GeSi₇ (Pmm2), under an applied pressure of 1 GPa / HSE06@PBE / calculated direct band gap: 1.200 eV
Ge₃Si₂Sn (I4̄m2), under biaxial strain of +1.5% in the (001) plane / PET-OMat-S (machine-learned potential) (remark: without LO-TO splitting) / top zone-centre optical mode: 361 cm-1
NbV (Cmmm), under biaxial strain of -2.4% in the (010) plane / PBEsol / V/N: 15.0 A^3/atom
KLaO₆TiZr (P2/m), under an applied pressure of 6 GPa / PBE / V/N: 12.8 A^3/atom
SeTeW, freestanding sheet, uniaxial ε = +6% along the shortest lattice translation / PBE (remark: doubtful) / N(E) within ~0.2 eV of EF: 0.123 states/eV per atom
Cd2SSe (P3m1), -3.6% biaxial strain in the (0001) plane, other dimensions held / PBE (remark: doubtful) / εs: 9.9
Ga2O3 (Ia-3) / PBEsol / electron effective mass: 0.23 mₑ [expt.: Ga2O3 (β, C2/m): electron mass 0.28 m_e (single crystal, approximate)]
gray tin (Sn) / LDA / V/N: 33.9 A^3/atom [expt.: volume 34.19 Å³/atom (diffraction)]
BeCdSSe (P3m1) / RPBE+U / electron effective mass: 0.17 mₑ
STi (P6₃/mmc), -1.5% strain applied along the [112̄0] axis / PBE / V/N: 14.8 A^3/atom [expt.: unstrained STi (P63/mmc): volume 15.18 Å³/atom (diffraction)]
In5GaTe4Se2, sheet, +2% biaxial strain in its plane / PET-MAD-S 1.6 (machine-learned potential) / total energy per atom referenced to zero strain: 5.536 meV per atom / average in-plane stress (tensile positive): 1.120 N/m
rock-salt YAs (Fm-3m) / TPSS / V/N: 24.6 A^3/atom [expt.: volume 24.21 Å³/atom (diffraction)]
Br₂PbSbSc (P6̄m2) / rVV10 / E_form: -0.51 eV atom⁻¹
N₅Sc₃Y₂ (R3̄m) / PET-OMAD-S (machine-learned potential) / stiffness matrix element C44: 143.3 GPa
Cu₅In₃O₄ (Cm), under an applied pressure of 5 GPa / r2SCAN / V/N: 14.9 A^3/atom
Cu₂FeSb₂W (P4mm) / PBEsol / magnetic moment per atom: 0.00 μ_B/atom
CdO₆PbSe₂ (Pm) / PBE0@PBE / calculated bandgap: 4.80 eV
HgSe₃Zn₂ (Immm) / PBEsol / V/N: 19.9 A^3/atom
MoN₃W₂ (Amm2), under biaxial strain of +3% in the (010) plane / PBE / unit-cell edge length a: 2.974 Å / b: 2.819 Å / c: 15.39 Å / D_calc: 13.02 g/cm³ / average nearest-neighbor distance ⟨dNN⟩: 2.217 Å / shortest N nearest-neighbour distance: 2.211 Å
Hg2AsF (R-3m), at 10 GPa / PW91 / N(E) within ~0.2 eV of EF: 0.232 states/eV per atom / Fermi velocity averaged over the Fermi surface: 6.958 10⁵ m/s
AlCu₉Gd₂ (Cmmm) / PBE+U / E_form: -0.23 eV atom⁻¹
Bi₂PbSe₄, freestanding sheet, uniaxially strained in-plane by +1%, normal to a shortest lattice vector / r2SCAN / E_vac − E_VBM: 6.21 eV
Al₄S₂SeTe (P3m1), under biaxial strain of +1.5% in the (0001) plane / PBE+D3 / wavenumber of the lowest-lying optical phonon at the Brillouin zone centre (negative if imaginary): 24.05 cm-1
CTaW (P3m1) / PET-OMat-S (machine-learned potential) / stiffness matrix element C44: 113.3 GPa / Voigt-Reuss-Hill Poisson ratio ν_VRH: 0.297 / polycrystalline P-wave velocity: 5.279 km/s / isotropic aggregate VS: 2.837 km/s / ΘD (elastic): 398.2 K
SnSi5C6 (Cm) / GFN1-xTB (tight binding) / bulk elastic modulus: 197 GPa
Cs2CdPbI6 (Fm-3m) / LDA / stiffness matrix element C44: 5.80 GPa / Voigt-Reuss-Hill Poisson ratio ν_VRH: 0.333 / polycrystalline P-wave velocity: 2.690 km/s / isotropic aggregate VS: 1.346 km/s / ΘD (elastic): 128.7 K
Mo₄Se₃Te₅ (P3m1), +3.38% shear deformation between [11̄00] and [0001] / rev-vdW-DF2 / average nearest-neighbor distance ⟨dNN⟩: 2.639 Å / shortest Se nearest-neighbour distance: 2.559 Å / maximum first-shell Se–neighbour separation r_max: 2.564 Å
AsGaIn₂P₂ (Imm2), under biaxial strain of -0.75% in the (001) plane / PBE+D3 / V/N: 25.0 A^3/atom
MnB2 (P6/mmm), -3.6% biaxial strain in the (11-20) plane, other dimensions held / AM05 (remark: not the ground state) / calculated bandgap: 0.00 eV [expt.: unstrained MnB2 (P6/mmm): band gap 0 eV (a metal, no gap)]
wurtzite AsGa (P6₃mc), +1.2% strain applied along the [112̄0] axis / PBE / average transverse strain: -0.262 %
SnTe2O6 (Pa-3) / PBE / electron effective mass: 0.50 mₑ
SSe₃Ti₂, freestanding sheet, in-plane strain: +3%, biaxial / HSE06 / E_vac − E_VBM: 6.94 eV